First-principles data

At the DFT-PBE level, NiCo2Pd in Pmm2 shows a density of states within about 0.2 eV of the Fermi level of 1.041 states/eV per atom, a mean Fermi velocity of 2.739 10⁵ m/s, a spin polarisation near the Fermi level of -72.12 % and a largest spin moment on one atom of 1.871 μB.

According to DFT (LDA), AuCeSb2 in P4/nmm (remark: doubtful) has a density of states within about 0.2 eV of the Fermi level of 1.352 states/eV per atom and a spin polarisation near the Fermi level of 64.02 %.

According to DFT-PBE, TiSi3O8 in C2 (remark: doubtful) has a hole mass (harmonic mean over directions) of 4.149 m_e.

According to TPSS, Ti2Nb2CN3 in Cmmm (ε_[001] = -2.25%, uniaxial) has a volume of 10 Å³ per atom.

At the LAK level, ordered In0.5Ga0.5 in R-3m (remark: doubtful) shows a density of states within about 0.2 eV of the Fermi level of 0.328 states/eV per atom and a mean Fermi velocity of 15.17 10⁵ m/s.

At the DFT-PBE level, KRe2S6 in Fd-3m shows a density of states within about 0.4 eV of the Fermi level of 0.900 states/eV per atom.

At the DFT-PBEsol level, TiAl2PbO6 in P4/mmm shows an energy of formation of -2.2 eV per atom.

According to DFT-PBE, HfGe4SiN8 in C2/m (-2.25% uniaxial strain along [001]) has a mean electron mass of 0.24 electron masses.

At the PBE+D3(BJ) level, ordered W0.5Mo0.5S1.5Se0.5 in P3m1 (under +4.5% shear between [1-100] and [11-20]) shows a mean distance to the nearest neighbour of 2.409 Å, a shortest distance from Se to its first shell of neighbours of 2.503 Å and a longest distance from Se to its first shell of neighbours of 2.535 Å.

According to LAK, In3PAs2 in I-4m2 has a lowest optical phonon at the zone centre (negative if imaginary) of -128.3 cm⁻¹.

According to revPBE, chromium niobate (CrNbO4) in Cmmm (ε_[010] = +0.75%, uniaxial) has a density of states within about 0.2 eV of the Fermi level of 0.154 states/eV per atom, a spin polarisation near the Fermi level of 94.80 % and a largest spin moment on one atom of 2.782 μB.

At the DFT-PBE level, Ru2TaTi in Fm-3m shows a volume of 15 Å³ per atom.

According to DFT-PBEsol, Co8WNbTi2 in Pmm2 (remark: doubtful) has a net moment of 0.2 μB per atom.

According to DFT-r2SCAN, Pt2TaSi3 in Pmc21 has a density of states within about 0.4 eV of the Fermi level of 0.270 states/eV per atom.

At the DFT-PBE level, WNb2TaC4 in Pmm2 ((001) biaxial strain, ε = +4.5%) shows a density of states within about 0.2 eV of the Fermi level of 0.702 states/eV per atom.

According to DFT-PBEsol, Al2Ga3InN6 in Cm (uniaxially strained by +2% along [010], zero transverse strain) has a hole mass (harmonic mean over directions) of 0.506 m_e, an energy relative to the unstrained cell of 4.426 meV/atom and a uniaxial stress, positive in tension of 6.169 GPa.

According to DFT-r2SCAN, TaLaCd2N4 in I-4m2 has a density of states within about 0.2 eV of the Fermi level of 0.037 states/eV per atom.

According to RPBE, a 2D sheet of ordered BiSbSe0.5TeS1.5 has an ionization potential of 5.3 eV.

According to DFT-PBEsol, Pb3Y in Pm-3m (in the CaPb3 lattice) (remark: doubtful) has a density of states within about 0.2 eV of the Fermi level of 0.554 states/eV per atom and a mean Fermi velocity of 5.955 10⁵ m/s.

According to DFT-PBEsol, MoRe2CrO12 in P4mm has a density of 5.655 g/cm³, a mean distance to the nearest neighbour of 1.796 Å, a lattice constant a of 5.242 Å, a lattice constant c of 7.614 Å and a mean distance from the Cr site to its 6 nearest neighbours of 1.854 Å.

At the GFN1-xTB (tight binding) level, ordered In0.5Ga0.5P in P3m1 (under +1.8% shear between [1-100] and [11-20]) shows a lowest optical phonon at the zone centre (negative if imaginary) of 54.02 cm⁻¹.

According to DFT-PBEsol, NiCo2Ta in Pmm2 has a net moment of 0.5 μB per atom.

According to DFT-PBE, ordered Ba0.5Ca0.5CdO2 in P4/mmm has a density of states within about 0.2 eV of the Fermi level of 0.098 states/eV per atom.

According to r2SCAN+rVV10+SOC, TiSbI in P3m1 (at 1 GPa) has a volume of 28 Å³ per atom.

According to HSE06@PBE, NbAlCd2S6 in R3 ((11-20) biaxial strain, ε = +1.5%) has a calculated smallest direct gap of 2.089 eV.

At the DFT-PBE level, a sheet of GeSb2Te4 (+2% biaxial strain in its plane) (remark: doubtful) shows an ionization potential of 4.7 eV.

According to DFT-PBEsol, Cr2Ta3HfC6 in C2 (NSP calculation) has a lattice constant a of 5.374 Å, a lattice constant b of 9.169 Å, a lattice constant c of 5.370 Å, a density of 11.96 g/cm³ and a mean distance to the nearest neighbour of 2.093 Å.

At the GW (G₀W₀@PBE) level, Hg3S2Te in C2 ((100) biaxial strain, ε = +3.6%) shows a calculated smallest direct gap of 1.260 eV.

At the PET-OMat-S (machine-learned potential) level, Zr2AgScO6 in I-42m shows a volume of 13 Å³ per atom.

Experiment gives unstrained CsBrF6 (R-3) a = 7.799, c = 7.963 Å (diffraction). According to DFT-PBEsol, caesium hexafluorobromate (CsBrF6) in R-3 (ε_[0001] = -1.5%, uniaxial) has a lattice constant a of 7.993 Å, a lattice constant c of 7.872 Å, a density of 3.738 g/cm³, a mean distance to the nearest neighbour of 2.039 Å, a shortest distance from Cs to its first shell of neighbours of 3.146 Å and a longest distance from Cs to its first shell of neighbours of 3.216 Å.

At the PET-OMAD-S (machine-learned potential) level, Sn2Cu3Ag3 in Pmm2 shows an energy of formation of 0.0 eV per atom.

According to DFT-PBE, barium hafnium sulfide (BaHfS3) in P3m1 has a hole mass (harmonic mean over directions) of 0.859 m_e.